Calculated properties

We ran r²SCAN+SOC on the intermetallic TaMo2(110) surface (P4/mmm, tetragonal) (d_slab = 6.7 Å) and found that its calculated Eg is 0.00 eV.
When a (110) film of TiNbVIr (about 13 Å thick, with Pt for the outermost Ir) is calculated with r²SCAN, the calculated Eg is 0.00 eV.
When the (11-20) facet of CoOsF6 (cobalt osmium fluoride) (R-3, rhombohedral) (d_slab = 10.4 Å) is calculated with HISS, the calculated Eg is 2.68 eV.
We ran HSE06 on the intermetallic Co4NiIn5(110) surface (P4/mmm, tetragonal) (d_slab = 6.5 Å) and found that its calculated Eg is 0.00 eV.
When Ge3Sn2Pb3 (Fmm2) is calculated with HSE06, the calculated Eg is 0.00 eV.
Measurements on GaP0.6As0.4 (alloy, F-43m) find a band gap of 2.1 eV (300 K). We ran LDA on ordered GaP0.6As0.4 (C2, monoclinic) and found that its calculated Eg is 1.01 eV.
We ran HSEsol on the (11-20) surface of RbScHgBr6 (P312) (3.5 Å film) and found that its calculated Eg is 4.29 eV.
When the Ga3NP2(010) surface (Imm2, orthorhombic) (d_slab = 21.9 Å) is calculated with HSE06, the calculated Eg is 1.13 eV.
We ran HSE03 on InAl3P2As2 (Cm) and found that its calculated Eg is 1.99 eV.
We ran HSE06 on the Cu2AsSe2S(010) surface (Cmc21, orthorhombic) (d_slab = 7.3 Å) and found that its calculated Eg is 0.00 eV.
When the intermetallic TiNb2Mo3(100) surface (Cmm2, orthorhombic) (d_slab = 9.5 Å) is calculated with r²SCAN, the calculated Eg is 0.00 eV.
We ran r²SCAN on BaSrSnO4 (barium strontium tin oxide) (Cmc21, orthorhombic) and found that its calculated Eg is 3.46 eV.
When a (111) slab of intermetallic YbIn3 (ca. 8 Å thick, outermost indium exchanged for tin) is calculated with HSE06, the calculated Eg is 0.00 eV.
We ran HSE06 on the intermetallic MgPtCuIn(110) surface (F-43m, cubic) (d_slab = 6.7 Å) and found that its calculated Eg is 0.00 eV.
When Mo4BSi (P4/mcc, tetragonal) is calculated with HSE06, the calculated Eg is 0.00 eV.
We ran HSE12s on the intermetallic Sr2Mg6Zn3(10-10) surface (P-62m, hexagonal) (d_slab = 14.7 Å) and found that its calculated Eg is 0.00 eV.
When ScPtAgZn (F-43m) is calculated with HSE06, the calculated Eg is 0.00 eV.
We ran HSE06 on the intermetallic Hf2NiCu3Ga2(11-20) surface (P3m1, trigonal) (d_slab = 6.2 Å) and found that its calculated Eg is 0.00 eV.
When the (100) surface of PdZn3 (I4/mmm) (7.5 Å film) is calculated with HSE06, the calculated Eg is 0.00 eV.
When intermetallic BaMgAu2Zn (I-4m2, tetragonal) is calculated with HSE06, the calculated Eg is 0.00 eV.
When GaIn6AsP2Sb4 (Cm, monoclinic) is calculated with BEEF-vdW, the calculated Eg is 0.00 eV.
When Sn2Hg2AgCu3Te8 (C2, monoclinic) is calculated with PBEsol, the calculated Eg is 0.00 eV.
When MgCdZn3Te5 (Cm) is calculated with HISS+SOC, the calculated Eg is 2.20 eV.
We ran optB86b-vdW on the intermetallic LaNiCu2(11-20) surface (R3m, rhombohedral) (d_slab = 8.2 Å) and found that its calculated Eg is 0.00 eV.
We ran r²SCAN on ScGaO3 (scandium gallium oxide) (P63cm, hexagonal) and found that its calculated Eg is 3.85 eV.
When the intermetallic Zr4RhGa(100) surface (I422, tetragonal) (d_slab = 13.3 Å) is calculated with HSE12, the calculated Eg is 0.00 eV.
We ran PBEsol on the PtSbAs(001) surface (P213, cubic) (d_slab = 6.2 Å) and found that its calculated Eg is 0.32 eV.
When ordered Sr0.8Ca0.2O (I4/m, tetragonal) is calculated with r²SCAN+D3(BJ), the calculated Eg is 3.86 eV.
Experimentally, bulk CePtSi (I41md) has a band gap of 0 eV (a metal, no gap). When the (100) facet of CePtSi (cerium platinum silicide) (I41md, tetragonal) (d_slab = 10.2 Å) is calculated with GAM, the calculated Eg is 0.00 eV.
We ran sX-LDA on the Al2GaB2N5(010) surface (Imm2, orthorhombic) (d_slab = 14.3 Å) and found that its calculated Eg is 2.79 eV.
We ran r²SCAN on the ordered Hf1.5Zr0.5CN(11-20) surface (R3m, rhombohedral) (d_slab = 8.1 Å) and found that its calculated Eg is 0.00 eV.
We ran HSE06 on the ordered Mg0.5Cd0.25Zn0.25Te(11-20) surface (R3m, rhombohedral) (d_slab = 6.7 Å) and found that its calculated Eg is 2.76 eV.